Computed values

We ran r²SCAN on Zr₂Ta₄Sn₃C₃ (No. 15) and found that its formation enthalpy is -0.6 eV/atom.

In experiments on Ba(OH)2 (P21/c), the formation enthalpy is -946.5 kJ/mol. When Ba(OH)2 (P21/c) is calculated with r²SCAN, the formation enthalpy is -1.9 eV/atom.

We ran r²SCAN on CaY₃Se₄ (No. 139) and found that its formation enthalpy is -2.1 eV/atom.

We ran r²SCAN on Zr₅Ti (No. 189) and found that its formation enthalpy is 0.0 eV/atom.

When AgAlBr₄ (No. 112) is calculated with r2SCAN+rVV10, the formation enthalpy is -1.0 eV/atom.

When Ag₈Au₂Ga (No. 12) is calculated with r²SCAN, the formation enthalpy is 0.0 eV/atom.

When C₉H₁₀N₂S (No. 2) is calculated with r2SCAN+rVV10, the formation enthalpy is 0.0 eV/atom.

We ran r²SCAN on Y4Ir3Ga16 (P4/mmm) and found that its formation enthalpy is -0.7 eV/atom.

We ran r²SCAN on Zr₂Rh₃Pt₃ (No. 47) and found that its formation enthalpy is -1.0 eV/atom.

We ran r²SCAN on SrY₁₂Ni₆ (No. 204) and found that its formation enthalpy is -0.2 eV/atom.

We ran r2SCAN+U on CsNpTaO₆ (No. 74) and found that its formation enthalpy is -3.0 eV/atom.

We ran r2SCAN+rVV10 on Pb₆Bi₂Po₂S₇ (No. 166) and found that its formation enthalpy is -0.5 eV/atom.